Computed values

| formula | space group | system | method | remark | result | expt. |
|---|---|---|---|---|---|---|
| cubic InC | Fm-3m, no. 225 | - | SevenNet-l3i5 (machine-learned potential) | - | mean atomic volume 14.2 A^3/atom | - |
| Nb2W3C2N3 | Pm | - | AM05 | - | DOS near E_F (about ±0.2 eV) 0.181 states/eV per atom | - |
| hexagonal MoN | P-62m, no. 189 | lattice parameters set to TaN values | DFT (PBEsol) | - | avg. NN distance r_NN 2.050 Å; average Mo-site bond length (first coordination sphere) 2.133 Å | - |
| ordered InTe0.25Se0.25S0.5 | - | two-dimensional structure, in-plane uniaxial ε = -2%, ⊥ shortest lattice translation | DFT (PBEsol) | - | effective mass of electrons 0.21 mₑ | - |
| tetragonal GeSb2S4 | I-4m2, no. 119 | - | r2SCAN meta-GGA | doubtful: it includes the strain energy of another functional's geometry | enthalpy of formation -0.15 eV per atom | - |
| tetragonal RbMnTe2 | I-4m2, no. 119 | - | r2SCAN meta-GGA | - | total magnetic moment per atom 1.00 μB per atom | - |
| Pb2HfTiO6 | I4/m | - | DFT (PBEsol) | - | length of lattice vector a 5.638 Å; unit cell dimension c 8.076 Å; ρ_calc 9.533 g/cm^3; avg. NN distance r_NN 2.110 Å; shortest Hf nearest-neighbour distance 2.067 Å; first-shell Hf bond distance (max.) 2.069 Å | - |
| PbSnO2 | - | two-dimensional structure | HSE06 hybrid DFT | - | computed minimum vertical band gap 3.280 eV | - |
| monoclinic TiPt3Si4 | Pm, no. 6 | -1.5% (001) biaxial strain | r2SCAN meta-GGA | doubtful: the average over energy may be far from the value at the Fermi level itself, and can even change the other way | DOS near E_F (about ±0.2 eV) 0.501 states/eV per atom | - |
| orthorhombic TaSiC2 | Pmm2, no. 25 | - | PET-MAD-S 1.6 (machine-learned potential) | doubtful: it includes the strain energy of another functional's geometry | enthalpy of formation 0.44 eV per atom | - |
| KLaTi2O6 | Amm2 | +1.2% shear strain between [001] and [100] | DFT (PBE) | - | effective mass of electrons 1.00 mₑ | - |
| FeB-type TiSi | Pnma | +1% biaxial strain in the (001) plane | r2SCAN meta-GGA | - | DOS near E_F (about ±0.2 eV) 0.266 states/eV per atom | - |
| orthorhombic Eu12Rh5Sb | Immm, no. 71 | - | PBE+U | - | mean atomic volume 30.5 A^3/atom | - |
| Ga2SeS | R3m | at 4.5 GPa | HSE06@PBE | - | computed band-gap energy 1.47 eV | - |
| trigonal LuYO3 | P3m1, no. 156 | +2% (0001) biaxial strain | PET-OMat-S (machine-learned potential) | - | E(ε) − E(0) 9.148 meV atom⁻¹; half-trace of the in-plane stress tensor (compression negative) 5.375 GPa | - |
| rhombohedral ordered CoGe0.25Si0.75 | R3, no. 146 | [11-20], [0001] shear strain component = +2.25% | DFT (PBE) | - | avg. NN distance r_NN 2.330 Å; shortest Co nearest-neighbour distance 2.313 Å; first-shell Co bond distance (max.) 2.829 Å | - |
| rhombohedral TaNbCN | R3m, no. 160 | +1.5% (11-20) biaxial strain | PET-OMat-S (machine-learned potential) | - | E(ε) − E(0) 8.206 meV atom⁻¹; half-trace of the in-plane stress tensor (compression negative) 7.517 GPa | - |
| trigonal ordered SnS1.5Se0.5 | P3m1, no. 156 | +1% biaxial strain in (0001), no Poisson relaxation | GW (G0W0 from LDA) | - | computed band-gap energy 0.97 eV | - |
| rhombohedral ordered In0.5Ga0.5As0.5Sb0.5 | R3m, no. 160 | - | PET-OMAD-S (machine-learned potential) | - | bulk elastic modulus 51 GPa | - |
| beta-Ga2Se3 | - | -1.5% (001) biaxial strain | HSE06@PBE | - | computed minimum vertical band gap 2.000 eV | unstrained Ga2Se3 (β, Cc): band gap 1.98 eV (300 K, electrical) |
| Hf2ZrNbO8 | Amm2 | -0.75% uniaxial strain along [100] | DFT (PBE) | doubtful | DOS near E_F (about ±0.4 eV) 0.305 states/eV per atom | - |
| K2PbWF12 | Cmmm | - | PBE0@PBE | - | computed band-gap energy 5.44 eV | - |
| MnGa2GeO6 | P-6m2 | - | PET-OMat-S (machine-learned potential) | without LO-TO splitting | maximum zone-center phonon frequency (no LO-TO splitting) 658 cm⁻¹ | - |
| arsenopyrite-type CoSb2 | - | -2.4% strain applied along the [100] axis | DFT (PBEsol) | - | length of lattice vector a 6.284 Å; lattice parameter b 6.349 Å; unit cell dimension c 6.463 Å; ρ_calc 8.649 g/cm^3; avg. NN distance r_NN 2.495 Å; shortest Co nearest-neighbour distance 2.473 Å | CoSb2 (P21/c): a = 6.508, b = 6.388, c = 6.543 Å (powder, on the paper's own axes); unstrained CoSb2 (P21/c): density 8.34 g/cm³ (300 K) |
| monoclinic BiSb3SeTe5 | Cm, no. 8 | +1.6% (010) biaxial strain | SevenNet-0+D3(BJ) (machine-learned potential) | - | E(ε) − E(0) 2.651 meV atom⁻¹; half-trace of the in-plane stress tensor (compression negative) 0.817 GPa | - |
| HfCoSi | F-43m | - | DFT (PBE) | - | enthalpy of formation -0.58 eV per atom | - |
| hexagonal AlB3N4 | P-6m2, no. 187 | under 6 GPa pressure | rev-vdW-DF2 | - | length of lattice vector a 2.617 Å; unit cell dimension c 23.17 Å; ρ_calc 2.790 g/cm^3; avg. NN distance r_NN 1.555 Å; shortest B nearest-neighbour distance 1.511 Å; first-shell B bond distance (max.) 1.511 Å | - |
| MoSSe | - | two-dimensional structure | DFT (PBE) | doubtful | ionization potential 6.00 eV | - |
| monoclinic ordered ZnS0.25Se0.25Te0.5 | Cm, no. 8 | - | DFT (PBEsol) | - | ρ_calc 5.365 g/cm^3; avg. NN distance r_NN 2.429 Å; length of lattice vector a 13.58 Å; lattice parameter b 4.095 Å; unit cell dimension c 7.095 Å; lattice angle β of the conventional cell 100.0 degrees | - |
| La2MnAlO6 | P4/mmm | - | DFT (PBEsol) | - | ρ_calc 6.848 g/cm^3; avg. NN distance r_NN 2.050 Å; length of lattice vector a 3.819 Å; unit cell dimension c 7.578 Å; ⟨d_NN⟩ (Mn site, 6-fold coordination) 1.916 Å | - |
| monoclinic ordered Hf0.5Zr0.5O2 | Pc, no. 7 | - | GW (G0W0 from PBE) | - | computed minimum vertical band gap 5.495 eV | - |
| rhombohedral IrCo3Si4 | R3, no. 146 | - | PET-OMat-S (machine-learned potential) | - | polycrystalline shear modulus in the Voigt-Reuss-Hill approximation 96.27 GPa; VRH-averaged elastic modulus E 252.1 GPa; stiffness matrix element C11 342.9 GPa; stiffness matrix element C12 156.4 GPa; stiffness matrix element C13 147.6 GPa; stiffness matrix element C33 396.3 GPa | - |